Simulation summary

1. Zn3N2 (#167): DFT (PBEsol) (remark: doubtful: the gap is so narrow that the bands may be crossed or inverted) calculated minimum direct band gap 0.175 eV [experiment: Zn3N2 (Ia-3): band gap 0.99 eV (film, optical gaps extrapolated to remove the Moss-Burstein shift)]
2. PdPtSi2S6 (#8): r2SCAN-L calculated minimum direct band gap 1.484 eV
3. NaLiZnTe2 (#156), +3% biaxial strain in (0001), no Poisson relaxation: GLLB-SC calculated minimum direct band gap 1.527 eV
4. ordered GaSe0.625S0.375 (#156), (0001) plane strained biaxially by +2%: HSE06@PBE calculated minimum direct band gap 1.478 eV
5. ordered Cd0.75Zn0.25Se (#215), keeping the Cd3ZnS4 lattice: DD-r2SCANH calculated minimum direct band gap 2.337 eV
6. CH4N2Se (#26), keeping the CH4N2S lattice: PBE0 (remark: doubtful: a control may not isolate what it is meant to, or may not be quite as described) calculated minimum direct band gap 4.776 eV
7. Hg3Mg5S7Se (P3m1), -1% biaxial strain in the (0001) plane: DFT (r2SCAN) calculated minimum direct band gap 0.926 eV
8. Sr4ZnO5 (#87): MVS calculated minimum direct band gap 3.758 eV